DFT results

According to DFT-PBE, a two-dimensional (2D) nanosheet of hafnium zirconium selenide HfZrSe4 has a directional harmonic mean hole mass ⟨1/mh*⟩⁻¹ of 0.178 m_0.
According to DFT (LDA), zincblende aluminum phosphide (F-43m, No. 216) has a ⟨ε∞⟩ of 8.390, a static refractive index n(0) averaged over directions of 2.897 and an extraordinary minus ordinary refractive index of 0.000. Measurements on it find an electronic permittivity of 7.54 and a refractive index of 3 (zincblende, 298 K).
According to EAM (force field), intermetallic PtAu (P-6m2, No. 187) (biaxial ε∥ = +1.5%, (0001) plane) has a lowest ω_opt(Γ) (< 0 if imaginary) of 69.55 cm⁻¹.
At the DFT-PBEsol level, the magnesium aluminum oxide Mg3Al2O6 (R3m, No. 160) (pressurized to 8 GPa) shows a volumetric strain of -4.414 %.
At the DFT-PBE level, Mo (I4/mmm) shows an electronic DOS in a window of about ±0.4 eV centered on the Fermi energy of 0.931 states/eV per atom and a maximum zone-centre phonon frequency ω_max of the modelled cell of 271.0 cm⁻¹.
At the DFT (r2SCAN) level, PbHfSrBaO6 (Pmm2, No. 25) (remark: doubtful; without LO-TO splitting) shows a highest-frequency Γ mode without LO–TO splitting of 767 cm⁻¹.
According to LAK, the lead zirconium niobium oxide Pb2ZrNbO6 (P4/mmm, No. 123) (+3% axial strain along [110] at fixed cross-section) has a computed VBM–CBM gap of 0.00 eV.
According to GFN1-xTB (tight binding), a sheet of MoS2 (-0.8% biaxial strain in its plane) has a lowest ω_opt(Γ) (< 0 if imaginary) of 245.1 cm⁻¹.
According to MACE-MPA-0 (machine-learned potential), AgCu5Sn2 (Pm) has a V/N of 15.3 Å3/atom.
At the PET-OMat-S (machine-learned potential) level, the manganese platinum cobalt antimonide Mn3PtCo2Sb3 (P3m1, No. 156) shows an arithmetic mean of the Voigt and Reuss shear moduli of 42.70 GPa, a modulus of elasticity (Hill average) of 113.9 GPa, a C11 of 166.8 GPa, a C12 of 87.88 GPa, a C13 of 84.88 GPa and a C33 of 180.2 GPa.
According to DFT (r2SCAN), intermetallic YTaAg2Cu8 (R3m, No. 160) (biaxial ε∥ = -2%, (0001) plane) has a V/N of 13.7 Å3/atom.
At the rigid-ion Morse (force field) level, Mg2SiGeO6 (Cm, No. 8) ([010]–[100] shear strain: +3.38%) shows a total energy per atom referenced to zero strain of 0.710 meV per atom and a shear stress of 0.739 GPa.
At the DFT-PBE level, titanium nitride ((110)-plane biaxial strain: +3%, cell clamped out of plane) shows an electronic DOS in a window of about ±0.2 eV centered on the Fermi energy of 0.466 states/eV per atom, a mean carrier speed at the Fermi energy of 6.477 10⁵ m/s, a total energy per atom referenced to zero strain of 33.04 meV per atom and an average in-plane stress (σxx + σyy)/2 (tensile > 0) of 17.45 GPa.
At the PET-MAD-S 1.6+D3(BJ) (machine-learned potential) level, the lithium mercury phosphide LiHgP (F-43m, No. 216) ((111)-plane biaxial strain: +3%, cell clamped out of plane) shows a lowest ω_opt(Γ) (< 0 if imaginary) of 119.3 cm⁻¹.
At the PW91 level, the tantalum molybdenum sulfide TaMoS4 (P-6m2, No. 187) (biaxial ε∥ = +3%, (0001) plane) shows a computed VBM–CBM gap of 0.00 eV.
At the DFT-PBEsol level, AuSbSSe (R3m) shows a lattice constant a of 4.148 Å, a c of 22.60 Å, a crystallographic density Dx of 6.357 g cm⁻³, an average distance from each atom to its closest neighbor of 2.408 Å, a minimum distance from Se to its nearest neighbors of 2.379 Å and a distance from Se to its farthest first-shell neighbor of 2.379 Å.
At the DFT-PBEsol level, CoNiAl (I4mm) shows a computed VBM–CBM gap of 0.00 eV.
According to PET-OMAD-S (machine-learned potential), Sn2GePb (Pmm2, No. 25) ([010]–[001] shear strain: +1.2%) has a total energy per atom referenced to zero strain of 0.288 meV per atom and a shear stress of 0.249 GPa.
At the DFT-PBEsol level, SnSi5C6 (P31m, No. 157) shows an average electron effective mass of 0.39 m_0.
At the DFT-PBE level, the silver chromium hafnium sulfide AgCrHfS4 (P2/m, No. 10) (-0.8% axial strain in the [100] direction) shows a highest spin moment of any atom of 3.157 μ_B.
At the DFT-PBE level, SnSiGe2 (P3m1, No. 156) (-2.4% axial strain in the [11-20] direction) (remark: without LO-TO splitting) shows a highest-frequency Γ mode without LO–TO splitting of 365 cm⁻¹.
At the DFT (LDA) level, SiSn (C2/m) shows a V/N of 26.0 Å3/atom.
At the GFN1-xTB (tight binding) level, silicon shows a Vickers hardness (empirical model) of 7.072 GPa, a longitudinal wave velocity of the polycrystalline aggregate of 8.309 km/s, a polycrystalline shear wave velocity of 4.698 km/s and a θD from the mean sound velocity of 555.4 K. Experimentally, Si (Fd-3m) has a Knoop hardness of 1150 kgf/mm² (diamond, 300 K), a longitudinal speed of sound of 9 km/s (cubic), a transverse speed of sound of 5.84 km/s (approximate, anisotropic) and a Debye temperature of 658 K (diamond, below 4 K).
According to DFT-PBEsol, the bismuth aluminum sulfide BiAlS3 (R3c, No. 161) has a ΔEf of -0.69 eV atom⁻¹.